Within HISS, the (110) surface of ZrCd (space group P4/nmm) (6.5 Å film) (remark: doubtful: it includes the strain energy of another functional's geometry) is found to have a specific surface energy of 1.54 J m-2.
A neutral Li interstitial in GaGe2Sb (space group I-42d) (32-atom cell) was studied in DFT-r2SCAN, where its D(E) averaged from about 0.4 eV below to about 0.4 eV above E_F equals 0.201 states/eV per atom.
Within PBEsol+DMFT, Ti8AgAuGa6 (space group I4/mmm, No. 139) is found to have a largest screened d-shell local moment in the paramagnetic phase of 0.310 μB, a maximum equal-time d-shell moment of 1.679 μB and a QP mass enhancement of 1.298.
Within DFT-r2SCAN, Zr2Ir2Cu2AlGa (space group P-4m2, No. 115) is found to have a volume of 15.5 Å3/atom.
Within DFT-HSE06, ZnPbF6 (space group R-3, No. 148) is found to have a calculated band gap of 3.96 eV.
A neutral Sb-on-Sc antisite in K2ScSbTe4 (space group P2/m) (32-atom cell, from the pure elements) was studied in DFT-HSE06 (remark: doubtful: it includes the strain energy of another functional's geometry), where its formation enthalpy equals 3.56 eV.
A Hg atom occupying a Zn lattice site in Hf4ZnGaN2 (space group P-6m2, No. 187) (1 out of 4) was studied in DFT-PBEsol, where its energy of substitution equals -0.26 eV.
Within DFT-r2SCAN, a Mn atom occupying a Cu lattice site in SrCuO2 (space group Cmcm, No. 63) (1 out of 8) (remark: doubtful) is found to have a spin polarization P close to the Fermi level of 18.72 % and a net spin magnetic moment per cell of 3.974 μB.
Within SevenNet-0 (machine-learned potential), TaVPt2 (space group C2/m) is found to have a G_VRH of 31.60 GPa, a polycrystalline Young's modulus (Hill) of 90.82 GPa, an ω_max(Γ) of the simulation cell of 258.4 cm^-1, a mixing energy relative to VPt and TaPt in the Pmma structure of -61.55 meV/atom, a Voigt-Reuss-Hill Poisson ratio ν_VRH of 0.437 and a polycrystalline longitudinal sound velocity of 4.149 km/s.
WTiO4 (space group Pmc21, No. 26) was studied in DFT-r2SCAN, where its calculated band gap equals 0.00 eV.
Sn6SiGe3 (space group Imm2) was studied in PET-OMAD-S (machine-learned potential), where its compression modulus equals 48 GPa.
ZrMnGe2 (space group P4/nmm, No. 129) was studied in DFT-r2SCAN (remark: doubtful: the run may have ended in a false, metastable or unconverged electronic or spin state), where its D(E) averaged from about 0.4 eV below to about 0.4 eV above E_F equals 0.469 states/eV per atom, its spin polarization P close to the Fermi level equals 0.95 % and its max. atomic spin moment m_s equals 2.821 μB.
Within DFT-HSE06, Mg3Au2In (space group Pmc21) (remark: doubtful: it includes the strain energy of another functional's geometry) is found to have a formation enthalpy of -0.43 eV atom⁻¹.
An Al atom occupying a Ni lattice site in BaTiNiP2 (space group I-4m2, No. 119) (1 out of 5) was studied in PBEsol+U (remark: doubtful), where its net spin magnetic moment per cell equals 0.395 μB and its max. atomic spin moment m_s equals 0.049 μB.
Mg2Cd2SeTe3 (space group Pm) was studied in WC (remark: doubtful: it includes the strain energy of another functional's geometry), where its formation enthalpy equals -0.65 eV atom⁻¹.
Within DFT-r2SCAN, NbIr3AlSi (space group I4/mmm, No. 139) is found to have a calculated band gap of 0.00 eV.
Within DFT-HSE06, a Ni atom occupying an Al lattice site in rhombohedral LaAlO3 (space group R-3c, No. 167) (25% Ni-doped) is found to have a calculated widest band gap in the vicinity of the Fermi level of 3.136 eV, a calculated energy gap between occupied and unoccupied states of 0.000 eV, a net spin magnetic moment per cell of 1 μB and a max. atomic spin moment m_s of 1.202 μB. Measurements on undoped LaAlO3 (R-3c) find a band gap of 5.6 eV (single crystal, optical measurement).
The (110) surface of Au3Ag2 (space group I4/mmm) (8.1 Å film) was studied in rMS-RPBEl, where its calculated band gap equals 0.00 eV.
Within DFT-PBEsol, a neutral H monovacancy (12-fold site) in Ba2CdH6 (space group I4/mmm, No. 139) (45-atom supercell, elemental reference states) is found to have a formation enthalpy of 1.06 eV.
Within WC, InTaO4 (space group Pnc2) is found to have a calculated widest band gap in the vicinity of the Fermi level of 3.317 eV and a calculated energy gap between occupied and unoccupied states of 3.317 eV.
Within optB88-vdW, a nanosheet of GeSSe (space group Pmm2, No. 25) (1-layer) is found to have a cleavage energy of 0.37 J m-2.
Within DFT-r2SCAN, the (001) surface plane of CsF2 (space group I4/mmm, No. 139) (10.7-Å-thick slab) is found to have a workfunction of 7.16 eV.
The (001) surface plane of SrAuP (space group P213, No. 198) (13.1-Å-thick slab) was studied in HISS, where its calculated minimum vertical band gap equals 1.150 eV.
The (11-20) surface plane of hcp Sn (space group P63/mmc, No. 194) (11.8-Å-thick slab) was studied in DFT-PBEsol, where its workfunction equals 4.12 eV. Experimentally, Sn (I41/amd) has a work function of 4.35 eV.